Calculated properties

| compound | symmetry | system | functional | remark | result | expt. |
|---|---|---|---|---|---|---|
| MnGa4 | Im-3m | - | DFT (LDA) | not the ground state | electronic DOS in a window of about ±0.2 eV centered on the Fermi energy 0.602 states/eV per atom; spin polarisation in the vicinity of the Fermi level 16.02 %; max. atomic spin moment m$_{s}$ 0.223 Bohr magnetons | ordered moment = 0.8 μB (cubic PtHg4 type, for Mn, 1.5 K, neutron powder diffraction) |
| CaIn2Te4 | I422 | -4.5% biaxial strain in the (001) plane | hybrid DFT (HSE06) | - | electron effective mass m* 0.26 m0 | - |
| Cs$_{2}$SrF$_{4}$ | I4/mmm | - | r2SCAN+D4 | - | calculated smallest direct gap 6.514 eV | - |
| LiFeO2 | I41/amd | spins parallel | DFT (r2SCAN) | doubtful | magnetic moment 1.2 μB/atom | - |
| NaInHfF$_{6}$ | P312 | +2% biaxial strain in the (10-10) plane | DFT (r2SCAN) | - | volume per atom 18 Å3/atom | - |
| Mo$_{3}$Co$_{4}$Sn$_{2}$ | P-3m1 | - | PBEsol+DMFT | - | largest paramagnetic-state d-shell local moment at long times 0.889 Bohr magnetons; largest instantaneous d-shell magnetic moment 1.833 Bohr magnetons; mass enhancement m*/m 2.088 | - |
| Pb4Fe3O8I | P4/mmm | at 3 GPa | hybrid DFT (HSE06) | - | magnetic moment 0.9 μB/atom | - |
| V$_{2}$AgO$_{6}$ | P-1 | at 2 GPa | DFT (PBEsol) | - | volume per atom 11 Å3/atom | - |
| C$_{22}$H$_{24}$S$_{4}$ | P-1 | - | SevenNet-l3i5+D3(BJ) (machine-learned potential) | without LO-TO splitting | top zone-centre optical mode 3160 cm^-1 | - |
| Ti3PbO | Pm-3m | - | r2SCAN+rVV10 | - | E$_{form}$ -1.2 eV per atom | - |
| HfSn2PtS8 | P3m1 | +2.4% biaxial strain in the (0001) plane | B1WC | - | strong-absorption onset (α = 10 μm⁻¹) 2.534 eV; reflectance (589 nm) 29.94 %; n at 589 nm 3.416; optical constant k at λ = 589 nm 0.049; n at 193 nm 2.611; optical constant k at λ = 193 nm 1.870 | - |
| YbMn$_{2}$Ge$_{2}$ | I4/mmm | -1.6% biaxial strain in the (001) plane | DFT (PBEsol) | not the ground state; doubtful: two programs disagree under PBEsol | electronic DOS in a window of about ±0.2 eV centered on the Fermi energy 0.630 states/eV per atom | - |
| NbIr$_{2}$ | Fd-3m | - | PET-OMat-S (machine-learned potential) | without LO-TO splitting | top zone-centre optical mode 273 cm^-1 | - |
| Au1 Ba2 N1 | R3m | - | DFT (r2SCAN) | - | bulk elastic modulus 40 GPa | - |
| TaCr$_{8}$ | I4/mmm | - | DFT (r2SCAN) | - | electronic DOS in a window of about ±0.2 eV centered on the Fermi energy 0.556 states/eV per atom | - |
| CaAuGa$_{6}$ | P4/mmm | +3% biaxial strain in the (001) plane | DFT (PBEsol) | - | volume per atom 20 Å3/atom | - |
| B2 PdAl | Pm-3m | -0.8% biaxial strain in the (001) plane | GW (G₀W₀@PBEsol) | - | calculated band gap 0.0 eV | - |
| CsV2S2O | P4/mmm | - | hybrid DFT (HSE06) | - | electronic DOS in a window of about ±0.4 eV centered on the Fermi energy 0.150 states/eV per atom; max. atomic spin moment m$_{s}$ 1.851 Bohr magnetons | - |
| ScPt$_{5}$As | P4/mmm | on the lattice of ScPt5P | rMS-RPBEl | - | electronic DOS in a window of about ±0.2 eV centered on the Fermi energy 0.192 states/eV per atom | - |
| NbGe | Immm | +1.5% uniaxial strain along [100], other dimensions held | DFT (PBEsol) | - | electronic DOS in a window of about ±0.2 eV centered on the Fermi energy 0.304 states/eV per atom; mean magnitude of the group velocity on the Fermi surface 3.217 10⁵ m/s; strain energy E$_{s}$ 1.843 meV per atom; applied uniaxial stress (σ > 0 for tension) 2.634 GPa | - |
| Mo3Rh4Co | Cmm2 | - | hybrid DFT (HSE06) | - | calculated band gap 0.0 eV | - |
| TlAg$_{2}$BiCl$_{6}$ | R-3 | - | MS-PBEl | doubtful: it includes the strain energy of another functional's geometry | E$_{form}$ -0.7 eV per atom | - |
| C$_{4}$H$_{8}$N$_{2}$O$_{4}$ | C2/m | - | HSE06+D3(BJ) | - | calculated smallest direct gap 4.624 eV | - |
| Fe$_{5}$B$_{2}$Si | I4/mcm | at 12 GPa | DFT (PBEsol) | - | electronic DOS in a window of about ±0.4 eV centered on the Fermi energy 0.941 states/eV per atom; spin polarisation in the vicinity of the Fermi level -38.37 %; max. atomic spin moment m$_{s}$ 1.707 Bohr magnetons | - |